| Formula | Symmetry | Case | Functional | Remark | Result | lab value |
|---|---|---|---|---|---|---|
| Ge2SSe | Pmc21 | sheet, 2 layers | HSE06@PBE | - | computed bandgap 1.71 eV | bulk Ge2SSe (alloy, Pnma): band gap 1.28 eV (optical absorption) |
| TiNiGe$_{2}$(100) surface | Pmn2$_{1}$, no. 31 | slab thickness = 3.9 Å | PBEsol | - | average nearest-neighbour interatomic distance 2.436 Å; slab thickness d between the centres of the outermost atoms 2.802 Å; closest atom–atom distance 2.400 Å | - |
| Sn4Ge7Si | P3m1 | neutral Sn-on-Ge antisite (site 1 of 7), 36-atom cell | PBEsol | - | electronic DOS in a window of about ±0.4 eV centered on the Fermi energy 0.163 states/eV per atom | - |
| Cu15Al4 | P4/mmm | - | r²SCAN | - | a 3.623 Å; c lattice constant 17.81 Å | - |
| ordered Sn$_{0.5}$Ge$_{1.5}$SiN$_{4}$ | Pm, no. 6 | $\mathrm{In_{Si}}$ (site 1 of 2), on 1 of 4 sublattice sites | PBEsol | doubtful | total spin moment per cell 0.496 Bohr magnetons; largest local magnetic moment (spin contribution) 0.182 Bohr magnetons | - |
| ScInGa$_{2}$O$_{6}$ | R3, no. 146 | $\mathrm{N_{O}}$ (site 2 of 2), x_N = 16.7% | PBEsol | - | total spin moment per cell 1 Bohr magnetons; largest local magnetic moment (spin contribution) 0.519 Bohr magnetons | - |
| SnCN$_{2}$H$_{5}$I$_{2}$Br | Pm, no. 6 | - | PET-MAD-S 1.6 (machine-learned potential) | - | maximum phonon frequency at Γ (simulation cell) 3567 cm-1 | - |
| ordered In$_{0.25}$Ga$_{0.75}$Se$_{0.75}$S$_{0.25}$ | P3m1, no. 156 | $\mathrm{As_{Se}}$ (site 1 of 3), on 1 of 12 sublattice sites | r2SCAN+D4 | doubtful: the moment doesn't fit the electron count, so bands are partly filled on this k-mesh | total spin moment per cell 0.556 Bohr magnetons; largest local magnetic moment (spin contribution) 0.070 Bohr magnetons | - |
| PtNiGeSi(110) surface | P4mm, no. 99 | slab thickness = 4.7 Å | PBEsol | - | surface energy 0.92 J/m2 | - |
| SiNb2N3 | P-3m1 | (10-10) surface, 5.0 Å film | PET-OMAD-S (machine-learned potential) | - | surface energy 1.94 J/m2 | - |
| ordered PbZr$_{0.5}$Ti$_{0.5}$O$_{3}$ | P4mm, no. 99 | neutral $\mathrm{Va_{O}}$ (next to 1 Zr), cell size N$_{atoms}$ = 30 | LDA | - | computed largest energy gap near the Fermi level 1.206 eV; computed gap between the highest occupied and lowest unoccupied levels 0.836 eV | - |
| B1 NbC(001) surface | - | slab thickness = 9.0 Å | PET-OMat-S (machine-learned potential) | - | surface energy 1.09 J/m2 | NbC (Fm-3m): mean surface energy 2.35 J/m² |
| RuCo$_{6}$(001) surface | C2/m, no. 12 | slab thickness = 5.5 Å | PBEsol | - | surface energy 3.20 J/m2 | - |
| PtS$_{2}$(001) surface | Pnnm, no. 58 | slab thickness = 7.4 Å | revPBE | - | electron affinity 3.99 eV | - |
| Al2AsSb | P3m1 | (11-20) surface, 10.4 Å film | PBE+D2 | - | VBM depth below vacuum 5.00 eV | - |
| TiO$_{2}$(B) | C2/m, no. 12 | (110) slab, slab thickness = 7.2 Å | r²SCAN | - | electron affinity 4.39 eV | TiO2 (phase not stated): electron affinity 4.8 eV (single crystal, (110) face, derived from measured work function minus bulk Fermi level depth, UPS and conductivity) |